DFT results

Formula; Space group; Theory; Result; experiment
BaSO4 (barium sulfate); F-43m; MACE-MPA-0 (machine-learned potential); "GH 16.73 GPa; E_Hill 45.04 GPa; C11 60.89 GPa; C12 42.54 GPa; C44 25.00 GPa"; "BaSO4 (Pnma): shear modulus 22.8 GPa (295 K, Voigt-Reuss-Hill average of measured elastic constants); BaSO4 (barite, Pnma): Young's modulus 57.8 GPa (polycrystal, natural massive barite)"
Cd3SeTe2; Imm2; DFT (PBEsol); "GH 14.60 GPa; E_Hill 39.50 GPa; VRH Poisson's ratio 0.353; polycrystalline longitudinal sound velocity 3.332 km/s; polycrystalline transverse sound velocity 1.588 km/s"; -
Ti3W3Al2C4; P3m1; PET-OMAD-S (machine-learned potential); "GH 126.7 GPa; E_Hill 314.6 GPa; C11 360.9 GPa; C12 116.6 GPa; C13 133.3 GPa; C33 334.4 GPa"; -
PbGeSi10; Cm; PET-OMat-S (machine-learned potential); "GH 48.01 GPa; E_Hill 118.8 GPa; VRH Poisson's ratio 0.237; polycrystalline longitudinal sound velocity 6.293 km/s; polycrystalline transverse sound velocity 3.693 km/s; ΘD (elastic) 434.7 K"; -